[HSE06] orthorhombic tantalum(V) oxide (Ta2O5) in Pmmn, #59, ε_biax = +2.25% in the (001) plane: calculated energy gap = 3.6 eV [observed: unstrained Ta2O5 (Amm2): band gap 4.0 eV (powder, diffuse reflectance)]
[Stillinger-Weber (force field)] hexagonal cadmium(II) sulfide, ε_biax = -1% in the (10-10) plane: E_strain = 2.102 meV atom⁻¹, mean in-plane stress σ∥ (positive = tensile) = -1.369 GPa
[MACE-MPA-0 (machine-learned potential)] rhombohedral Ag2ClI in R-3m, #166: volume = 26 Å^3/atom
[MACE-MPA-0 (machine-learned potential)] tetragonal TiSiN in I4_1md, #109, ε_biax = -0.8% in the (001) plane: E_strain = 0.934 meV atom⁻¹, mean in-plane stress σ∥ (positive = tensile) = -1.683 GPa
[revPBE+D3(BJ)] triclinic CaGe2O5, ε_[010] = +1.5%, uniaxial (remark: doubtful): mh* (harmonic average over directions) = 2.935 m_0
[RPBE] LiB in P63/mmc, +2.25% shear strain between [0001] and [1-100]: D(E) averaged from about 0.2 eV below to about 0.2 eV above EF = 0.150 states/eV per atom, ⟨vF⟩ = 5.680 10⁵ m/s, E_strain = 0.154 meV atom⁻¹, stress in shear = 0.195 GPa
[PBEsol] neodymium lanthanum iodide (NdLaI4), free-standing 2D crystal: magnetization M = 0.7 μ_B/atom
[MACE-MPA-0 (machine-learned potential)] monoclinic titanium molybdenum nitride (TiMo3N4) in P2/m, #10: volume = 10 Å^3/atom
[PBE] CuCo2S4 in Fd-3m, +0.8% biaxial strain in the (001) plane: volume = 15 Å^3/atom [observed: unstrained CuCo2S4 (Fd-3m): volume 15.14 Å³/atom (diffraction)]
[PBE] cubic strontium titanium oxide in Pm-3m, #221, ε_biax = +2% in the (001) plane: volume = 13 Å^3/atom [observed: unstrained SrTiO3 (Pm-3m): volume 11.91 Å³/atom (diffraction)]
[BLYP] indium gallium selenide (InGaSe2), free-standing 2D crystal, biaxial strain ε∥ = +3%: electron affinity χ = 5.0 eV
[PBE] orthorhombic tantalum cobalt gallium germanide (Ta2Co5Ga2Ge3) in Cmcm, #63: volume = 14 Å^3/atom
[PBE+D3(BJ)] rhombohedral Ga2SeS in R3m, #160, [1-100], [0001] shear strain component = +2.25%: calculated minimum direct energy gap = 1.138 eV
[r2SCAN] cubic tantalum silicide (TaSi) in Fm-3m, #225: D(E) averaged from about 0.2 eV below to about 0.2 eV above EF = 0.538 states/eV per atom, ⟨vF⟩ = 6.933 10⁵ m/s, VRH shear modulus G = 79.72 GPa, E_Hill = 206.6 GPa, elastic constant C11 = 407.7 GPa, elastic constant C12 = 49.50 GPa
[PBE] hexagonal stannic oxide (SnO2) in P6_222, #180, at a pressure of 6 GPa: volume = 19 Å^3/atom [observed: SnO2 (P42/mnm) at ambient pressure: volume 11.91 Å³/atom (diffraction)]
[PBE] orthorhombic strontium lead titanium oxide (SrPbTi2O6) in Pmm2, #25 (remark: without LO-TO splitting): highest optical phonon frequency at Γ = 742 cm⁻¹
[PBE] tetragonal zirconium germanate (ZrGeO4) in I-4m2, #119 (remark: doubtful): mh* (harmonic average over directions) = 5.491 m_0
[SCAN] HfSn3S4Se4, free-standing 2D crystal (remark: doubtful): electron affinity χ = 5.8 eV
[PBEsol] orthorhombic tantalum niobium oxide (TaNbO5) in Pmc2_1, #26, ε_biax = +2.4% in the (010) plane: volume = 18 Å^3/atom
[LAK] tetragonal BaAl4 intermetallic in I4/mmm, #139, ε_[001] = +0.75%, uniaxial: D(E) averaged from about 0.2 eV below to about 0.2 eV above EF = 0.229 states/eV per atom
[LDA] cubic perovskite lanthanum aluminum oxide, (001) in-plane biaxial strain of +1.6%, no out-of-plane cell relaxation: E_strain = 8.239 meV atom⁻¹, mean in-plane stress σ∥ (positive = tensile) = 7.735 GPa
[PW91] titanium ditelluride (TiTe2), free-standing 2D crystal: D(E) averaged from about 0.4 eV below to about 0.4 eV above EF = 0.503 states/eV per atom
[PET-OMAD-S+D3(BJ) (machine-learned potential)] trigonal indium gallium telluride (In3GaTe4) in P3m1, #156, ε_biax = -2% in the (0001) plane: volume = 31 Å^3/atom
[PBE] orthorhombic aluminium oxide (Al2O3) in Pna2_1, #33, ε_biax = +2.4% in the (010) plane: E_strain = 11.12 meV atom⁻¹, mean in-plane stress σ∥ (positive = tensile) = 7.935 GPa